DFT results

Crystal & Space group & System & Theory & Remark & Result & lab value \\
\hline
hexagonal Al2HfNi4Zr & P-6m2, #187 & - & r2SCAN+rVV10 & - & volume 14.2 Å³/atom & - \\
SrMg2TeO6 & R-3 & at 5 GPa & DFT-HSE06 & - & calculated direct band gap 5.653 eV & - \\
orthorhombic Cd2Fe & Cmcm, #63 & keeping the FeZn2 lattice & DFT-PBEsol & - & mean density of states in a window of roughly ±0.2 eV centred on E_F 0.390 states/eV per atom; near-E_F spin polarization -18.82 %; maximum local spin moment 2.088 μ_B & - \\
orthorhombic CaSe3Sn2 & Immm, #71 & [001], [010] shear strain component = +0.75% & PET-OMat-S+D3(BJ) (machine-learned potential) & - & energy relative to the unstrained structure 0.060 meV/atom; τ 0.104 GPa & - \\
tetragonal Al3Ru2 & I4/mmm, #139 & - & DFT-r2SCAN & - & volume 13.5 Å³/atom & - \\
B3 BeS & - & uniaxial strain ε = +2% along [110] & DFT-HSE06 & - & calculated direct band gap 6.669 eV & - \\
orthorhombic AlCoNi & Cmcm, #63 & - & DFT-r2SCAN & - & volume 11.5 Å³/atom & - \\
rhombohedral AuNiYZn & R3m, #160 & (0001) in-plane biaxial strain of +1.5% & MS-PBEl & - & volume 18.6 Å³/atom & - \\
tetragonal Ba2BrInO3 & P4/nmm, #129 & (001) in-plane biaxial strain of -1% & r2SCAN+D3(BJ) & - & static dielectric constant 16.9 & - \\
rhombohedral MgN2Zr & R-3m, #166 & (0001) in-plane biaxial strain of -2% & PET-OMat-S (machine-learned potential) & - & direction-averaged lattice contribution to the thermal conductivity at 300 K 18.91 W/(m K); basal-plane (⊥ c) lattice thermal conductivity at T = 300 K 22.16 W/(m K); phonon thermal conductivity along the c-axis at 300 K 12.41 W/(m K); directionally averaged lattice thermal conductivity at 300 K without isotope scattering 19.69 W/(m K) & - \\
cubic Eu2FeH6 & Fm-3m, #225 & (001) in-plane biaxial strain of +0.5% & N12 & - & volume 10.3 Å³/atom & - \\
monoclinic HfHgLaP3 & P2_1/m, #11 & - & DFT-HSE06 & - & volume 21.7 Å³/atom & - \\
hexagonal BiPSc2 & P6_3/mmc, #194 & at p = 1.5 GPa & HISS & - & min. optical phonon freq. at Γ (imag. as negative) 63.69 cm^-1 & - \\
tetragonal ordered InP0.4As0.6 & I-4m2, #119 & - & DFT-r2SCAN & - & ΔE_f -0.38 eV atom⁻¹ & - \\
AuCu I & - & uniaxial strain ε = +1% along [110] & EAM (force field) & - & volume 14.4 Å³/atom & unstrained AuCu (P4/mmm): volume 14.39 Å³/atom (diffraction) \\
calcium ferrite-type In2O4Sr & - & (010) in-plane biaxial strain of -1% & DFT-r2SCAN & - & energy relative to the unstrained structure 2.139 meV/atom; mean in-plane stress σ_∥ (positive = tensile) -2.672 GPa & - \\
TaRu2Pt & C2/m & - & HSE03 & - & volume 14.6 Å³/atom & - \\
rhombohedral C2SiTi & R3m, #160 & - & DFT-r2SCAN & - & a 3.183 Å; unit-cell parameter c 16.03 Å; mass per unit volume 3.540 g/cm3; mean distance to the closest neighbouring atom 1.930 Å & - \\
rhombohedral La2NSn & R-3m, #166 & keeping the Y2SnN lattice & DFT (LDA) & - & mean density of states in a window of roughly ±0.2 eV centred on E_F 0.663 states/eV per atom; mean Fermi velocity ⟨v_F⟩ 4.143 10⁵ m/s & - \\
tetragonal CdInRh2 & P4/mmm, #123 & - & optB88-vdW & - & calculated band gap 0.00 eV & - \\
monoclinic Ca2LaO6Ta & C2/m, #12 & - & DFT-r2SCAN & - & min. optical phonon freq. at Γ (imag. as negative) -37.36 cm^-1; relative permittivity ε_r (electronic contribution, averaged over directions) 4.116; directionally averaged long-wavelength refractive index 2.029 & - \\
hexagonal B2Co3Sc & P6/mmm, #191 & - & DFT-HSE06 & - & min. optical phonon freq. at Γ (imag. as negative) 148.9 cm^-1 & - \\
orthorhombic FrHgLiSeTe & C222_1, #20 & - & DFT-HSE06 & doubtful: it includes the strain energy of another functional's geometry & E_mix (ref. FrLiHgSe2 and FrLiHgTe2, both I-4m2) 7.092 meV/atom & - \\
tetragonal Ba2BeN2 & I4/mmm, #139 & uniaxial strain ε = +1.5% along [100] & MACE-MPA-0 (machine-learned potential) & - & volume 20.7 Å³/atom & - \\